First-principles data

As measured, NaAuF4 (I4/mcm) has a density of 5.88 g/cm³ (KBrF4 type, powder, X-ray density). With r2SCAN+rVV10, we obtain for NaAuF4 (I4/mcm) a density of 6.15 g cm⁻³, a decomposition energy ΔEd (compound minus competing phases) of -104 meV atom⁻¹ and an E_coh of 3.34 eV per atom.
Calculations on tetragonal Cr1 O4 Sb1 (I4₁md) with r2SCAN+U yield a decomposition energy ΔEd (compound minus competing phases) of -120 meV atom⁻¹.
With r2SCAN+U, we obtain for orthorhombic Cs2 Ni1 O3 (Cmcm) a calculated smallest direct gap of 0.73 eV.
With r2SCAN meta-GGA, we obtain for rhombohedral B1 Bi1 O3 (R3̄c) a density of 6.82 g cm⁻³, a decomposition energy ΔEd (compound minus competing phases) of 17 meV atom⁻¹ and an E_coh of 5.37 eV per atom.
Calculations on monoclinic F4 Li2 Pd1 (P2₁/c) with r2SCAN meta-GGA yield an atomic volume of 12.3 Å³ per atom.
With r2SCAN+rVV10, we obtain for monoclinic S2 Se1 Zr1 (P2₁/m) a calculated band-gap energy of 1.15 eV.
With r2SCAN+rVV10, we obtain for YRhSi (P4/nmm) a calculated band-gap energy of 0.00 eV.
With DFT (PBE), we obtain for tetragonal Ag1 Au1 Br6 Cs2 (I4/mmm) a density of 4.73 g cm⁻³, a decomposition energy ΔEd (compound minus competing phases) of -15 meV atom⁻¹ and an E_coh of 2.47 eV per atom.
Calculations on tetragonal Pt1 V2 (I4/mmm) with DFT (PBE) yield a density of 11.55 g cm⁻³, a decomposition energy ΔEd (compound minus competing phases) of 204 meV atom⁻¹, an E_coh of 5.71 eV per atom and a Fermi-level density of states of 1.75 per eV per atom.
With r2SCAN meta-GGA, we obtain for orthorhombic Mn1 N2 Si1 (Pna2₁) a formation energy of -1.04 eV per atom.
With r2SCAN meta-GGA, we obtain for rhombohedral Cl12 Sc7 (R3) a formation energy of -2.10 eV per atom.
Calculations on monoclinic Cr2 O6 Ta1 (P2₁) with r2SCAN+U+rVV10 yield an atomic volume of 10.3 Å³ per atom.
Calculations on monoclinic Cr2 F6 Tl1 (C2) with r2SCAN+U yield an atomic volume of 17.3 Å³ per atom.
With r2SCAN meta-GGA, we obtain for orthorhombic In4 Pt1 Y1 (Cmcm) an atomic volume of 23.0 Å³ per atom.
Calculations on cubic Cl6 Fr2 La1 Na1 (Fm3̄m) with r2SCAN0 yield an atomic volume of 33.7 Å³ per atom.
Calculations on orthorhombic Al2 Eu1 O6 Y1 (Pmc2₁) with r2SCAN meta-GGA yield a modulus of rigidity (G) of 125 GPa and a modulus of elasticity in tension of 311 GPa.
With r2SCAN+rVV10, we obtain for Ra2BaPtPo2 (P-3m1) a formation energy of -1.37 eV per atom.
With r2SCAN+rVV10, we obtain for monoclinic Ba5 Pb4 Ra3 (Pm) an atomic volume of 45.7 Å³ per atom.
Calculations on tetragonal In5 Pm1 Rh1 (P4/mmm) with r2SCAN meta-GGA (remark: 4f moments left out) yield a magnetic moment of 0.00 μB/atom.
With r2SCAN+U, we obtain for MnGaF6 (P2/m) (remark: the magnetic order is undecided) a maximum local magnetic moment of 3.30 μ_B, a spontaneous magnetization of 0.44 T and an energetic preference for ferromagnetism over the lowest-lying alternative ordering of 0.9 meV per magnetic atom.
With r2SCAN meta-GGA, we obtain for MgMn2H4 (Fd-3m) a formation energy of -0.05 eV per atom.
Calculations on monoclinic K1 N3 Si2 (C2/c) with r2SCAN meta-GGA yield a magnetic moment of 0.00 μB/atom.
With r2SCAN meta-GGA, we obtain for CaPt(CN)4 (P4/mmm) a magnetic moment of 0.00 μB/atom.
With HSE06 hybrid DFT, we obtain for orthorhombic Ag1 Cd1 Cs1 Se2 (Cmme) a calculated band-gap energy of 2.56 eV.
Calculations on triclinic Hf1 O6 Ta1 Y1 (P1̄) with r2SCAN meta-GGA yield a formation energy of -3.56 eV per atom.
Calculations on orthorhombic K1 Mn2 O6 Yb1 (Cmmm) with r2SCAN meta-GGA yield a maximum local magnetic moment of 2.36 μ_B and a spontaneous magnetization of 0.00 T.
Calculations on monoclinic Cr3 Se5 Tl1 (C2/m) with r2SCAN meta-GGA yield a maximum local magnetic moment of 2.94 μ_B, a spontaneous magnetization of 0.52 T and an energetic preference for ferromagnetism over the lowest-lying alternative ordering of 2 meV per magnetic atom.
Calculations on Yb2NiSi (Amm2) with DFT (PBE) yield a density of 8.33 g cm⁻³, a decomposition energy ΔEd (compound minus competing phases) of 28 meV atom⁻¹, an E_coh of 3.67 eV per atom and a Fermi-level density of states of 1.23 per eV per atom.
With r2SCAN+U, we obtain for tetragonal Co1 F6 K2 Mn1 (P4/mmm) a formation energy of -2.86 eV per atom.
Calculations on orthorhombic Cd1 Li2 S4 Sn1 (Pmn2₁) with r2SCAN+rVV10 yield a magnetic moment of 0.00 μB/atom.
Measurements on CoO(OH) (P63/mmc) find a volume of 7.77 Å³/atom (diffraction). With r2SCAN+rVV10, we obtain for CoO(OH) (Pmn21) (no spin) an atomic volume of 6.7 Å³ per atom.
With r2SCAN+U, we obtain for monoclinic Bi1 Fe1 K1 La1 O6 (C2/m) an atomic volume of 13.3 Å³ per atom.